Simulation summary

Compound  Space group  System  experiment  Theory  Result
NaCl-type TmN  -  -  a = 4.8 Å, density = 10.84 g/cm³ (cubic, theoretical (fully dense) density)  DFT (PBE)  cell length a 4.826 Å; density 10.81 g cm⁻³; ⟨dNN⟩ 2.413 Å; shortest N nearest-neighbour distance 2.413 Å; longest N–X distance (X = first-shell neighbor) 2.413 Å
hexagonal Ge2Bi2Te5  P-3m1  -1% biaxial strain in the (0001) plane  unstrained Ge2Bi2Te5 (P-3m1): a = 4.299 Å (powder X-ray diffraction); unstrained Ge2Bi2Te5 (trigonal, P-3m1): density = 7.28 g/cm³ (87 K, from X-ray cell)  r2SCAN+rVV10  cell length a 4.261 Å; unit-cell edge length c 17.66 Å; density 7.184 g cm⁻³; ⟨dNN⟩ 3.001 Å; shortest Ge nearest-neighbour distance 2.969 Å; longest Ge–X distance (X = first-shell neighbor) 2.990 Å
CoB  Cmcm  -1.2% uniaxial strain along [100]  unstrained CoB (Pnma): density = 7.25 g/cm³ (single crystal, 291 K, specific gravity)  DFT (PBE)  cell length a 2.826 Å; b-axis length 7.212 Å; unit-cell edge length c 3.050 Å; density 7.450 g cm⁻³; ⟨dNN⟩ 1.965 Å; shortest B nearest-neighbour distance 1.851 Å
NaCl-type RbBr  -  -  a = 6.85 Å (rock-salt, 298 K), density = 3.35 g/cm³ (cubic, 298 K)  DFT (r2SCAN)  cell length a 6.926 Å; density 3.305 g cm⁻³; ⟨dNN⟩ 3.463 Å; shortest Br nearest-neighbour distance 3.463 Å; longest Br–X distance (X = first-shell neighbor) 3.463 Å
Ru2CoIrSi8  R3m  at 12 GPa  -  DFT (PBEsol)  cell length a 3.704 Å; unit-cell edge length c 40.92 Å; density 6.945 g cm⁻³; ⟨dNN⟩ 2.331 Å; shortest Co nearest-neighbour distance 2.204 Å; longest Co–X distance (X = first-shell neighbor) 2.290 Å
C40 MoSi2  -  +1% biaxial strain in the (0001) plane  unstrained MoSi2 (C40, hexagonal, P6222): density = 6.29 g/cm³ (X-ray); unstrained MoSi2 (β, hexagonal, P6222): a = 4.59, c = 6.55 Å  DFT (PBE)  cell length a 4.664 Å; unit-cell edge length c 6.575 Å; density 6.119 g cm⁻³; ⟨dNN⟩ 2.566 Å; shortest Si nearest-neighbour distance 2.561 Å; longest Si–X distance (X = first-shell neighbor) 2.715 Å
Zr2NO  R-3m  -  -  DFT (PBEsol)  cell length a 3.223 Å; unit-cell edge length c 15.79 Å; density 7.451 g cm⁻³; ⟨dNN⟩ 2.253 Å
TiSn2Pb3O9  Pm  +0.8% biaxial strain in the (001) plane  -  DFT (PBEsol)  cell length a 4.151 Å; b-axis length 4.061 Å; unit-cell edge length c 12.01 Å; density 8.623 g cm⁻³; ⟨dNN⟩ 2.063 Å; shortest Pb nearest-neighbour distance 2.371 Å
WMoS4  P-3m1  +0.5% biaxial strain in the (0001) plane  -  PBE+D3(BJ)  cell length a 3.166 Å; unit-cell edge length c 24.15 Å; density 6.462 g cm⁻³; ⟨dNN⟩ 2.407 Å; shortest W nearest-neighbour distance 2.410 Å; longest W–X distance (X = first-shell neighbor) 2.410 Å
GeFe2O4  Fd-3m  at 6 GPa  GeFe2O4 (spinel, Fd-3m) at ambient pressure: a = 8.411 Å (normal spinel), density = 5.55 g/cm³  DFT (PBE)  cell length a 8.363 Å; density 5.639 g cm⁻³; ⟨dNN⟩ 1.878 Å; shortest O nearest-neighbour distance 1.788 Å; longest O–X distance (X = first-shell neighbor) 1.788 Å; volume change -3.162 %
Ga2In2NAs3  Pm  -0.5% biaxial strain in the (100) plane  -  DFT (PBEsol)  cell length a 6.552 Å; b-axis length 3.850 Å; unit-cell edge length c 6.865 Å; density 5.830 g cm⁻³; ⟨dNN⟩ 2.287 Å; shortest In nearest-neighbour distance 2.178 Å
ordered Sn0.25Si0.75O2  C2  at 5 GPa  -  DFT (PBE)  cell length a 6.785 Å; b-axis length 6.716 Å; unit-cell edge length c 6.852 Å; density 3.520 g cm⁻³; ⟨dNN⟩ 1.656 Å; shortest O nearest-neighbour distance 1.620 Å